Calculated properties

Formula  Symmetry  Functional  Volume [Å^3/atom]  measured
cubic O6 Sn1 Sr2 Ti1  Fm$\bar{3}$m  SevenNet-0+D3(BJ) (machine-learned potential)  12.8  -
zinc blende InSb  F$\bar{4}$3m  PBE+D3  36.0  volume 33.98 Å³/atom (diffraction)
rutile HfO$_2$  P4$_2$/mnm  PBEsol  12.5  HfO2 (P21/c): volume 11.53 Å³/atom (diffraction)
monoclinic Ge1 Pb1 Sn2  C2  PBE  35.0  -
Rb2CaH4  I4/mmm  PET-MAD-S 1.6 (machine-learned potential)  21.2  volume 21.43 Å³/atom (diffraction)
monoclinic Au1 Ti4 Zn1  C2/m  PBEsol  16.1  -
monoclinic C6 N2 Nb4 Ta3 V1  Cm  r²SCAN  11.1  -
zinc blende MgO  -  r²SCAN  11.9  MgO (Fm-3m): volume 9.28 Å³/atom (77 K, diffraction)
hexagonal WO$_3$  P6/mmm  PBE  15.3  volume 14.99 Å³/atom (diffraction)
monoclinic S3 Sb4 Te3  Cm  PBE+D3(BJ)  27.7  -
Hf2VS4Se2  Cm  PBE+D3(BJ)  20.7  -
monoclinic Ge1 O8 Si3  C2  PBEsol  14.7  -
InW  Pm-3m  PBE  18.3  -
Pb2ZrSnO6  Pmm2  MACE-MPA-0+D3(BJ) (machine-learned potential)  14.4  -
AlGa3P4  P-43m  GFN1-xTB (tight binding)  22.2  -
orthorhombic H4 Li1 N2 Na1  Fdd2  PBEsol  9.1  -
CeZrO2S2  R3m  PBE+D3(BJ)  18.1  -
cubic Si1 Sn1  F$\bar{4}$3m  GFN1-xTB (tight binding)  27.4  -
rhombohedral Fe4 Mn3  R$\bar{3}$m  PBEsol  10.7  -
rhombohedral Ge3 Sn1  R3m  PET-OMat-S (machine-learned potential)  27.1  -
YTaO4  P21  MACE-MPA-0 (machine-learned potential)  12.3  YTaO4 (P2/c): volume 12.22 Å³/atom (diffraction)
hexagonal Cu1 Rh1  P$\bar{6}$m2  SevenNet-0 (machine-learned potential)  13.4  -
CdI2-type TiTe$_2$  -  r²SCAN+D3(BJ)-ATM  27.3  volume 26.76 Å³/atom (diffraction)
orthorhombic Ge3 Pd4 Pt2  Amm2  r²SCAN  15.3  -